Simulation summary

## α-titanium, +1.2% biaxial strain in the (10-10) plane
HISS results
remark: without LO-TO splitting
ω_max(Γ): 194 cm^-1

## CaCdO2 in Pnma
DFT (PBEsol) results
remark: without LO-TO splitting
ω_max(Γ): 578 cm^-1

## MgYAu2Hg2 in P-3m1, on the lattice of MgYAu2Zn2
HSE12s results
remark: without LO-TO splitting
ω_max(Γ): 238 cm^-1

## Ru2YP2 in I4/mmm
SG4 results
remark: without LO-TO splitting
ω_max(Γ): 442 cm^-1

## GaInLa2O6 in R-3
DFT (PBEsol) results
remark: without LO-TO splitting
ω_max(Γ): 658 cm^-1

## NiSc2Mg2 in I4/mmm, -1% biaxial strain in the (001) plane
hybrid DFT (HSE06) results
remark: without LO-TO splitting
ω_max(Γ): 272 cm^-1

## Rb2TeF4Br2 in I4/mmm
vdW-DF3-opt2 results
remark: without LO-TO splitting
ω_max(Γ): 475 cm^-1

## CdAg2SiS4 in Pmn2_1, +3.6% shear strain between [010] and [100]
DFT (PBEsol) results
remark: without LO-TO splitting
ω_max(Γ): 512 cm^-1

## TaAlPb2O6 in Fm-3m, at 3 GPa
DFT (r2SCAN) results
remark: without LO-TO splitting
ω_max(Γ): 854 cm^-1

## ZrZnCoAl in F-43m
HISS results
remark: without LO-TO splitting
ω_max(Γ): 283 cm^-1

## zinc-blende SiGe in F-43m, +2.4% uniaxial strain along [001]
DFT (LDA) results
remark: without LO-TO splitting
ω_max(Γ): 408 cm^-1
observed: Si0.5Ge0.5 (diamond-type random alloy, Fd-3m): highest zone-centre phonon = 490 cm⁻¹ (film, 300 K, Raman scattering)

## RbPBr6 in C2/m
PET-MAD-S 1.6 (machine-learned potential) results
remark: doubtful: it relaxed to a cell whose proportions differ from the given one's by over 8%; without LO-TO splitting
ω_max(Γ): 356 cm^-1

## BiScSb2Se2Te4 in Pm, +1% biaxial strain in the (010) plane
rVV10 results
remark: without LO-TO splitting
ω_max(Γ): 210 cm^-1

## CaHSCl in P6_3mc, on the lattice of SrHSCl
DFT (PBEsol) results
remark: without LO-TO splitting
ω_max(Γ): 2614 cm^-1

## BeSrSbH in P3m1, +3% uniaxial strain along [0001]
SOGGA11 results
remark: without LO-TO splitting
ω_max(Γ): 1404 cm^-1

## TaIr in Pnma
DFT (PBEsol) results
remark: without LO-TO splitting
ω_max(Γ): 193 cm^-1